PBE+D3 predicts that SSeSn in P3m1 has a mean atomic volume of 25.0 Å3/atom.

DFT-PBEsol gives KS2Y in R-3m a mean atomic volume of 25.1 Å3/atom. Experiment gives KS2Y (R-3m) a volume of 25.54 Å³/atom (293 K, diffraction).

DFT-PBE predicts that ordered Sr0.5Ca0.5HfO3 in I-42m has a mean atomic volume of 13.5 Å3/atom.

PET-OMAD-S (machine-learned potential) gives HfN3NbTi in C2 a mean atomic volume of 10.5 Å3/atom.

DFT-PBE predicts that Pb4SeSnTe4 in R3m has a mean atomic volume of 33.7 Å3/atom.

DFT-PBEsol gives ZnSeO3 (zinc selenite) in Pnma a mean atomic volume of 11.3 Å3/atom. Measurements on ZnSeO3 (Pbca) find a volume of 13.40 Å³/atom (diffraction).

PET-OMat-S (machine-learned potential) predicts that C2HfSi in P6_3mc has a mean atomic volume of 13.4 Å3/atom.

MACE-MPA-0+D3(BJ) (machine-learned potential) predicts that LaO8Ta2Y in C2 has a mean atomic volume of 13.1 Å3/atom.

DFT-PBEsol gives CoNi3Si2 in P2_1/m a mean atomic volume of 10.5 Å3/atom.

DFT-r2SCAN gives ordered Zn0.75Cd0.25O in Pm-3m a mean atomic volume of 10.7 Å3/atom.

DFT-PBE predicts that Co2NiO4Pt in P2/m has a mean atomic volume of 10.1 Å3/atom.

DFT (LDA) gives MgZnO2 in P4/mmm a mean atomic volume of 9.2 Å3/atom.

MACE-MPA-0+D3(BJ) (machine-learned potential) gives ordered HfSi0.5Ge0.5O4 in Cm a mean atomic volume of 25.9 Å3/atom.

SevenNet-l3i5 (machine-learned potential) predicts that O5TaV in P2_1/m has a mean atomic volume of 13.4 Å3/atom. In the lab, O5TaV (Pnma) shows a volume of 16.19 Å³/atom (diffraction).

DFT-PBE predicts that Ga4P3As in Pmm2 has a mean atomic volume of 21.5 Å3/atom.

DFT-PBE gives AlGaIn4P6 in Cm a mean atomic volume of 24.4 Å3/atom.